Within rigid-ion Morse (force field), Ba₄SiGe₃O₁₂ in P1 is found to have a cell volume per atom of 17.3 Å³ per atom.
Within r2SCAN meta-GGA, CsRbH₂ in P4/mmm is found to have a cell volume per atom of 30.1 Å³ per atom.
Within PET-OMat-S (machine-learned potential), monoclinic zirconia is found to have a cell volume per atom of 12.0 Å³ per atom. In the lab, it shows a volume of 11.74 Å³/atom (diffraction).
CsKTaCl6 in I-4m2 was studied in PET-OMat-S (machine-learned potential), where its cell volume per atom equals 31.3 Å³ per atom.